EuB2TiO6 in R-3 by PBE+U → largest local magnetic moment (spin contribution) 6.710 Bohr magnetons
MgFe2O4 in Fd-3m by DFT (r2SCAN) → largest local magnetic moment (spin contribution) 4.150 Bohr magnetons [observed: ordered moment = 3.89 μB (spinel, for Fe, Fe3+ on tetrahedral A site, 14 mol% Mg on A sites, neutron diffraction)]
NbMnS4 in Amm2, +2.4% biaxial strain in (100), no Poisson relaxation by DFT (PBE) → largest local magnetic moment (spin contribution) 2.988 Bohr magnetons
vanadium(III) bromide, 2D sheet, isotropic in-plane strain of +1.5% by DFT (PBE) → largest local magnetic moment (spin contribution) 1.840 Bohr magnetons
MnGa4O7 in Cmcm by PBE+U → largest local magnetic moment (spin contribution) 4.640 Bohr magnetons
CrOCl, sheet by DFT (PBE) → largest local magnetic moment (spin contribution) 2.835 Bohr magnetons
Ca3MnNiO6 in R-3c by PBE+U → largest local magnetic moment (spin contribution) 3.030 Bohr magnetons [observed: ordered moment = 2.2 μB (for Mn, neutron powder diffraction)]
Mn4Ca5CO13 in Pm by PBE+U → largest local magnetic moment (spin contribution) 3.860 Bohr magnetons
Nb2Cr4Si5 in Ibam by DFT (PBE) → largest local magnetic moment (spin contribution) 0.310 Bohr magnetons
Ru10CrHf5B4 in P4/m by DFT (PBE) → largest local magnetic moment (spin contribution) 0.010 Bohr magnetons
NaMnBi in P4/nmm, +1.5% biaxial strain in the (110) plane, other dimensions held by vdW-DF-cx → largest local magnetic moment (spin contribution) 4.200 Bohr magnetons [observed: unstrained NaMnBi (P4/nmm): ordered moment = 4.5 μB (powder, for Mn, 16 K, neutron diffraction)]
Mn2MgSe3 in Cmcm by mBJ → largest local magnetic moment (spin contribution) 4.285 Bohr magnetons
ReW3Se8 in P-6m2 by DFT (PBE) → largest local magnetic moment (spin contribution) 0.002 Bohr magnetons
MnY2Se4 in Fd-3m, constrained to the Y2ZnSe4 lattice by revPBE → largest local magnetic moment (spin contribution) 4.192 Bohr magnetons
MnCs4As2Cl12 in R-3m by DFT (PBE) → largest local magnetic moment (spin contribution) 4.221 Bohr magnetons
TiHfNi2O6 in R3, +1.6% equibiaxial strain in (0001) by DFT (PBEsol) → largest local magnetic moment (spin contribution) 1.526 Bohr magnetons